Crystal; Symmetry; System; experiment; Theory; Remark; Result
monoclinic NbSeBr2; C2; -; -; MACE-MPA-0+D3(BJ) (machine-learned potential); doubtful: it relaxed to a cell whose proportions differ from the given one's by over 8%; bulk modulus 34 GPa
trigonal Sn2FeBa3O9; P-3m1; -; -; r2SCAN meta-GGA; -; "density of states within about 0.4 eV of the Fermi level 0.111 states/eV per atom; spin polarisation near the Fermi level 83.73 %; largest spin moment on one atom 3.519 μB"
HfCo2Sn; P42/mmc; no spin; -; DFT (PBEsol); -; "density of states within about 0.4 eV of the Fermi level 0.893 states/eV per atom; energy relative to the ferromagnetic start -1.10 meV per Co atom"
MgHg2S2Se; C2; -; -; rev-vdW-DF2; -; formation energy -0.60 eV/atom
orthorhombic Al8SiCN4S2; Amm2; -3% uniaxial strain parallel to [100]; -; BLYP; -; calculated band gap 0.00 eV
trigonal TaHfYO6; P-31c; -; -; SOGGA11; -; "shear modulus (Hill average) 63.30 GPa; Young's modulus (Hill average) 164.5 GPa; elastic constant C11 283.4 GPa; elastic constant C12 125.8 GPa; elastic constant C13 79.10 GPa"
VZnGa2; I-4m2; -; -; r2SCAN meta-GGA; -; formation energy -0.14 eV/atom
cubic SnCo7; Fm-3m; -; -; SCAN; -; net magnetic moment 1.38 μB/atom
tetragonal MgCa2Si2S7; P-42_1m; -; -; DD-PBE0; -; "onset of strong absorption (10 per μm) 5.481 eV; reflectance at 589 nm 12.77 %; refractive index at 589 nm 2.112; extinction coefficient at 589 nm 0.000; refractive index at 193 nm 3.086; extinction coefficient at 193 nm 0.800"
triclinic C9H7N5; P-1; at 4.5 gigapascals; -; evGW0@PBEsol; -; calculated band gap 5.79 eV
NbCo2Al5; I4/mmm; -; -; DFT (PBEsol); -; formation energy -0.52 eV/atom
orthorhombic SnSrO3; Imma; +1.2% uniaxial strain parallel to [010]; unstrained SnSrO3 (Pnma): volume = 13.13 Å³/atom (diffraction); HSE06 hybrid DFT; -; volume 13.3 Å³/atom
tetragonal CaLa2BaS5; I4/mcm; -; -; PET-OMat-S (machine-learned potential); -; formation energy -2.03 eV/atom
orthorhombic Ag3BrI2; Imm2; -; -; GFN1-xTB (tight binding); -; lowest optical phonon at the zone centre (negative if imaginary) 36.94 cm⁻¹
hexagonal ScGa2B3N6; P-62m; -; -; HSE06+D3; -; mean electron effective mass 0.43 m_e
Ba3ScO; Pm-3m; -; -; DFT (PBEsol); -; "density of states within about 0.2 eV of the Fermi level 1.703 states/eV per atom; shear modulus (Hill average) 15.64 GPa; Young's modulus (Hill average) 39.85 GPa; elastic constant C11 42.69 GPa; elastic constant C12 22.72 GPa; elastic constant C44 21.13 GPa"
monoclinic Cu2Pt3Fe2; C2/m; -; -; r2SCAN meta-GGA; -; net magnetic moment 1.01 μB/atom
Y8Te3; R-3m; -; -; rMGGAC; -; density of states within about 0.4 eV of the Fermi level 0.984 states/eV per atom
In7GaP2As6; Pmm2; -; -; PET-OMat-S (machine-learned potential); -; bulk modulus 52 GPa
triclinic Sc4AsTeSe3; P1; P1 configuration; -; r2SCAN meta-GGA; -; volume 23.6 Å³/atom
CuInTe2; I-42d; -; formation enthalpy = -107.1 kJ/mol; PET-OMAD-S+D3(BJ) (machine-learned potential); -; formation energy -0.12 eV/atom
orthorhombic Cr5Mo; Cmmm; -; -; SevenNet-l3i5 (machine-learned potential); -; formation energy 0.02 eV/atom
orthorhombic Cu3Pt2Ni; Pmmm; -; -; DFT (PBEsol); -; "longitudinal speed of sound in a polycrystal 4.686 km/s; transverse speed of sound in a polycrystal 2.266 km/s; elastic Debye temperature 326.5 K"
stibnite Sb2S3; Pnma; +1.5% uniaxial strain along [001], other dimensions held; unstrained Sb2S3 (Pnma): band gap = 1.7 eV (0 K); HSE06+D3(BJ); -; calculated band gap 1.86 eV
tetragonal AlNi4Y2Si3; P-4m2; biaxially strained by -1.6% in the (001) plane; -; r2SCAN meta-GGA; -; volume 14.7 Å³/atom
rutile-type PdF2; P42/mnm; started as rutile; -; DFT-LDA; -; density of states within about 0.2 eV of the Fermi level 0.774 states/eV per atom
tetragonal Pb3Au4La; P4/mmm; -; -; PET-OMAD-S (machine-learned potential); without LO-TO splitting; highest zone-center phonon frequency 145 cm-1
trigonal Si9C7; P3m1; at 8 gigapascals; -; rev-vdW-DF2; -; density of states within about 0.4 eV of the Fermi level 0.209 states/eV per atom
monoclinic CaSr2Ba3O6; C2; -; -; HSE06 hybrid DFT; -; volume 18.6 Å³/atom
rhombohedral AlRh3Ni3Ru; R3m; -; -; r2SCAN meta-GGA; -; formation energy -0.08 eV/atom
orthorhombic Mn2KBr7; Cmmm; -; -; HSE06 hybrid DFT; not the ground state; mean electron effective mass 0.28 m_e
trigonal Al2FeV3C2; P3m1; biaxially strained by -2% in the (0001) plane; -; PBEsol+DMFT; -; "largest lasting moment of a d shell in the paramagnet 0.884 μB; largest instantaneous moment of a d shell 1.883 μB; mass enhancement of the quasiparticles 1.784"